Calculated properties

| Crystal | Space group | System | lab value | Method | Remark | Result |
|---|---|---|---|---|---|---|
| HfZr2N3 | P-3m1 | - | - | GGA-PBEsol | - | phonon-limited resistivity at 300 K 12 μΩ cm |
| cubic Cu | Fm-3m, No. 225 | +0.75% biaxial strain in the (001) plane | - | r²SCAN | - | resistivity times mean free path, ρλ (in the basal plane) 6.574 10⁻¹⁶ Ω m²; resistivity times mean free path, ρλ (along c) 6.625 10⁻¹⁶ Ω m²; energy relative to the unstrained cell 0.359 meV/atom; mean in-plane stress, positive in tension 0.802 GPa |
| cubic Pb3SnTe4 | Pm-3m, No. 221 | - | - | GGA-PBEsol | - | bulk modulus 46 GPa |
| cubic Na3OCl | Pm-3m, No. 221 | +0.5% biaxial strain in the (001) plane | - | r²SCAN | - | energy relative to the unstrained cell 0.265 meV/atom; mean in-plane stress, positive in tension 0.455 GPa |
| antiperovskite AuRb3O | Pm-3m, No. 221 | - | volume = 33.29 Å³/atom (diffraction) | r²SCAN | - | volume 34 Å³/atom |
| hexagonal NbZr2HfN4 | P-6m2, No. 187 | - | - | PET-OMAD-S (machine-learned potential) | - | energy of formation -1.8 eV/atom |
| trigonal SnSi3 | P3m1, No. 156 | -1% biaxial strain in the (0001) plane | - | LAK | - | energy relative to the unstrained cell 2.926 meV/atom; mean in-plane stress, positive in tension -1.934 GPa |
| trigonal Al3RhRu2 | P-3m1, No. 164 | - | - | GGA-PBEsol | - | density 8.136 g/cm³; mean distance to the nearest neighbour 2.571 Å; lattice constant a 4.204 Å; lattice constant c 5.147 Å; mean distance from Ru to its 8 nearest neighbours 2.573 Å; mean distance from Rh to its 8 nearest neighbours 2.576 Å |
| Ba2NCl | R-3m | - | - | GGA-PBEsol | - | energy of formation -1.5 eV/atom |
| tetragonal ZnNaGe | P4/nmm, No. 129 | - | - | GGA-PBEsol | - | lowest optical phonon at the zone centre (negative if imaginary) 86.61 cm⁻¹; resistivity from phonons at 300 K (in the basal plane) 14.02 μΩ cm; resistivity from phonons at 300 K (along c) 73.11 μΩ cm; electron-phonon coupling constant λ 0.433; electrons' mean free path at 300 K 9.632 nm |
| rhombohedral CaCN2 | R-3m, No. 166 | at 8 GPa | - | HSE06@PBE | - | calculated band gap 5.1 eV |
| rock-salt CaS | Fm-3m, No. 225 | +1.5% biaxial strain in the (001) plane | unstrained CaS (Fm-3m): band gap = 4.4 eV | GGA-PBE | - | calculated band gap 2.7 eV |
| cubic Al3Sc | Pm-3m, No. 221 | on the lattice of LiAl3 | - | GGA-PBE | - | density of states within about 0.2 eV of the Fermi level 0.290 states/eV per atom; mean Fermi velocity 8.050 10⁵ m/s |
| rock-salt BaS | Fm-3m, No. 225 | -1.5% biaxial strain in the (111) plane | unstrained BaS (Fm-3m): band gap = 3.81 eV (an indirect gap, at an unstated temperature) | PBE0 | - | calculated band gap 3.9 eV |
| rhombohedral TlNaO2 | R-3m, No. 166 | - | - | GGA-PBEsol | - | mean electron mass 0.23 m_e |
| BaAlGeH | P3m1 | -1% biaxial strain in the (0001) plane | - | BLYP | doubtful | hole mass (harmonic mean over directions) 0.185 m_e |